First-principles data

In2CuAg2Pd [P3m1]; r2SCAN; near-Fermi-level density of states (DOS, window half-width ≈ 0.2 eV): 0.250 states/eV per atom
IrNaCs2Cl6 [Fm-3m]; HSE06; density ρ: 4.104 g/cm3; mean NN distance: 2.674 Å; cell parameter a: 10.39 Å; average Na-site bond length (6 nearest neighbors): 2.833 Å
ZnRuY2C [P4/mmm], biaxial ε∥ = -1%, (100) plane; optPBE-vdW; calculated band gap Eg: 0.0 eV
BiYK2S4 [P2/m]; LDA (remark: doubtful); hole eff. mass (directional harmonic avg.): 0.891 m0
Ta11Cr [Cmmm]; AM05; near-Fermi-level density of states (DOS, window half-width ≈ 0.4 eV): 1.252 states/eV per atom
Zn6Fe [Fm-3m]; PBEsol+DMFT; largest screened d-shell local moment in the paramagnetic phase: 0.468 μ_B; largest instantaneous d-shell moment m_inst: 1.726 μ_B; m*/m_band: 1.392
Au2YMg [Amm2]; PET-OMAD-S (machine-learned potential); bulk modulus: 79 GPa
BaSr3Zr4O12 [P-42m], +0.5% biaxial strain in the (001) plane; r2SCAN; E_strained − E_unstrained: 0.702 meV atom⁻¹; ⟨σ∥⟩ (tension positive): 1.492 GPa
FePt2Co2 [Imm2]; PET-OMat-S (machine-learned potential) (remark: without LO-TO splitting); highest Γ-point phonon frequency: 242 1/cm
MnSe [P-3m1], biaxial ε∥ = +1%, (0001) plane; r²SCAN+rVV10; maximum local spin moment: 4.302 μ_B; optical transition energy (median): 5.258 eV; E_strained − E_unstrained: 1.723 meV atom⁻¹; ⟨σ∥⟩ (tension positive): 1.066 GPa
MgCd4S3Te2 [R3m], -3% uniaxial strain along [0001]; HSE06; calculated smallest direct gap: 1.190 eV; E_strained − E_unstrained: 5.287 meV atom⁻¹; axial stress under uniaxial loading (tensile positive): -1.829 GPa
AgLiNi4Zr4 [P4/m]; PET-OMat-S (machine-learned potential); volume: 17 Å³/atom
wurtzite HgTe; PBEsol; lowest zone-centre optic mode frequency (negative when imaginary): 17.61 1/cm
BiSb3As4S4 [Cm]; r²SCAN+D3(BJ); formation energy per atom: -0.1 eV per atom
Ru6W [Immm]; r2SCAN; near-Fermi-level density of states (DOS, window half-width ≈ 0.2 eV): 0.951 states/eV per atom
InSc2Se [R-3m], uniaxial strain ∥ [11-20]: +3%; r2SCAN; average strain perpendicular to the loading direction: -0.947 %
Al3InSb3As [P3m1], biaxial ε∥ = +1%, (11-20) plane; r2SCAN; out-of-plane strain normal to (11-20): -0.614 %
Al3Cu2NiSc3 [P-62m]; AM05; calculated band gap Eg: 0.0 eV
CaO2 [Pna21]; PBEsol; formation energy per atom: -2.1 eV per atom; vs observed: CaO2 (C11, I4/mmm): formation enthalpy = -652.7 kJ/mol (298.15 K)
C7H5P [Pc], in the C7H5As lattice; rVV10; calculated smallest direct gap: 3.026 eV
BePb3S4 [P4/mmm]; MS-B86bl; hole eff. mass (directional harmonic avg.): 0.266 m0
Y2Ni3 [Cmce]; HSE06; formation energy per atom: -0.4 eV per atom
Ge2W [I4/mmm]; rMS-RPBEl; near-Fermi-level density of states (DOS, window half-width ≈ 0.2 eV): 0.265 states/eV per atom; average band velocity magnitude at EF: 4.630 10⁵ m/s
Cd3Hg2Se4Te [Imm2]; HSE06; calculated smallest direct gap: 0.577 eV
Hg2Sn2SeTe3 [R-3m], in the Pb2Hg2SeTe3 lattice; PBEsol; near-Fermi-level density of states (DOS, window half-width ≈ 0.2 eV): 0.343 states/eV per atom
CB4Cl6O [R3m], [0001]–[11-20] shear strain: +4.5%; DD-RSH-CAM; calculated band gap Eg: 7.7 eV
AlCu2Ca [R-3m]; OFR2; volume: 19 Å³/atom
PtRh4 [R-3m]; rMS-RPBEl; near-Fermi-level density of states (DOS, window half-width ≈ 0.2 eV): 1.280 states/eV per atom
NbAlMg2O6 [Fm-3m]; PBEsol; formation energy per atom: -2.5 eV per atom
Cu3AuSn6 [R-3m], on the lattice of Pd3AuSn6; HSEsol; near-Fermi-level density of states (DOS, window half-width ≈ 0.2 eV): 0.369 states/eV per atom
In3GaV4O16 [C2]; r2SCAN; volume: 11 Å³/atom
NiNb5 [Cmmm], uniaxial strain ∥ [001]: +1%; PBEsol; volume: 16 Å³/atom; vs observed: unstrained NiNb5 (Fd-3m): volume = 16.44 Å³/atom (diffraction)